| Compound | Symmetry | System | lab value | Theory | Remark | Result |
|---|---|---|---|---|---|---|
| Nb2NiSi2 | #12 | spin-orbit: if heavy | - | linear response in r²SCAN | - | electron-phonon coupling constant λ 0.11 |
| HfTi3C4 | R-3m | - | - | r²SCAN | - | bulk modulus B 255 GPa |
| SrSb3O6 | #148 | - | - | r²SCAN | - | magnetic moment 0.0 μB/atom |
| elemental iron (Fe) | #229 | no spin | Fe (Im-3m): band gap = 0 eV (a metal, no gap) | r²SCAN | - | theoretical energy band gap 0.0 eV |
| geikielite (magnesium titanium trioxide) | #148 | - | - | BSE on r²SCAN | - | linear dichroism in O K-edge XAS 1.22 Mb; BSE core-exciton binding energy of the first O K-edge peak 2.1 eV |
| Y2GaSe | #63 | - | - | r²SCAN | - | crystal density 5.68 g/cm³; E_hull (compound itself excluded from the hull) -7 meV/atom; energy of cohesion 4.84 eV/atom; Fermi-level density of states 0.39 per eV per atom |
| CdP4O11 | P-1 | - | - | BSE on r²SCAN | - | linear dichroism in O K-edge XAS 3.67 Mb; BSE core-exciton binding energy of the first O K-edge peak 0.8 eV |
| beta-plumbic oxide | - | - | formation enthalpy = -274 kJ/mol, or -0.947 eV/atom (298 K) | r²SCAN | - | enthalpy of formation -1.0 eV/atom |
| CaB2C6 | Fmm2 | - | - | r²SCAN+rVV10 | - | bulk modulus B 141 GPa |
| BaZnSi | #194 | - | - | r²SCAN | - | electrical resistivity of a square nanowire 8 nm wide at 300 K (r2SCAN, with any SOC correction) 87.0 micro-ohm cm; Drude relaxation time at 300 K (r2SCAN, with any spin-orbit correction) 18.5 fs; electrical resistivity due to phonon scattering at 77 K in the Ziman approximation, using r2SCAN with any correction for spin-orbit interaction 9.40 micro-ohm cm; Drude plasma frequency from r2SCAN, SOC-corrected where applicable 2.10 eV; phonon-limited TCR at 300 K (r2SCAN, including any SOC correction) 0.365 % per K; maximum-to-minimum directional resistivity ratio 2.93 |
| Hg3BeTe4 | #215 | - | - | Boltzmann equation in r²SCAN+rVV10 | - | off-diagonal share of the lattice thermal conductivity at 300 K from r2SCAN Boltzmann transport 15.43 %; lattice thermal conductivity anisotropy ratio κ_max/κ_min at 300 K (BTE, r2SCAN) 1.00; minimum over directions of the lattice thermal conductivity κl at 300 K from r2SCAN Boltzmann transport 0.77 W/(m·K); mean fractional phonon linewidth at T = 300 K from r²SCAN Boltzmann transport calculations 6.81 %; Tr(κL)/3 at 300 K from DFT (r2SCAN) and the Boltzmann transport equation 0.77 W/(m·K) |
| MgGeTeO6 | #102 | - | - | DD-r²SCANH with spin-orbit coupling | - | DD-r²SCANH direct–fundamental gap difference Eg,dir − Eg 0.00 eV |
| Y2CuAl3 | #166 | spin-orbit: if heavy | - | anisotropic Eliashberg theory in r²SCAN | - | superconducting transition temperature from anisotropic Eliashberg theory in r2SCAN, including any correction for spin-orbit coupling 0.2 K |
| Li2CaBr4 | #65 | - | - | r²SCAN | - | crystal density 3.40 g/cm³; E_hull (compound itself excluded from the hull) 30 meV/atom; energy of cohesion 3.47 eV/atom |
| MgV3O8 | P21/c | - | - | r²SCAN+U | - | theoretical energy band gap 1.6 eV |
| β-SrCN2 | R-3m | - | - | r²SCAN with the gap of HSE06, with independent particles | - | film extinction coefficient at 193 nm 0.44; film RI at 193 nm 2.36 |
| SrReN3 | #14 | - | - | Meep, on r²SCAN+rVV10 with the gap of HSE06 | - | metalens zone efficiency at 633 nm 72.5 % |
| Ho3Au3Sb4 | #220 | - | - | HSE06 | 4f levels left out | theoretical energy band gap 1.0 eV |
| CuZn2GaTe4 | #121 | - | - | r²SCAN | - | high-frequency relative permittivity 9.37 |
| Cs2SiAs2 | Ibam | - | - | r²SCAN | - | r2SCAN-BTE κl ∥ a at 300 K 0.55 W/(m·K); component of the lattice thermal conductivity tensor along b at 300 K (DFT-r2SCAN, BTE) 0.40 W/(m·K); κL along c at 300 K (r2SCAN-BTE) 2.18 W/(m·K); mean free path above which phonons carry half of the heat at 300 K (Boltzmann transport, r²SCAN) 10.2 nm; Tr(κL)/3 of the isotopically pure material at 300 K (BTE, r2SCAN functional) 1.05 W/(m·K); proportion of heat-carrying phonon scattering due to four-phonon interactions in an r2SCAN BTE calculation at 300 K 9.0 % |
| Nb2Te | #12 | - | - | r²SCAN, for the best-conducting or the mean polarisation | above a zero of ε1 at 0.37 eV that is too damped to count | lowest plasmon energy (best-conducting or mean polarization) 20.08 eV |
| 1:2 ordered perovskite barium zinc tantalum oxide | - | - | - | r²SCANh | - | high-frequency relative permittivity 4.27; frequency of the lowest Γ-point optical mode 96 cm-1; max. Gamma-point phonon frequency (incl. LO/TO splitting) 827 cm-1 |
| La2Cu2Cd | #65 | - | - | r²SCAN | - | magnetic moment 0.0 μB/atom |
| Zn2InPN4 | #31 | - | - | r²SCAN, for one domain at 0 K | - | absolute c-axis piezoelectric strain coefficient d33 3.9 pC/N |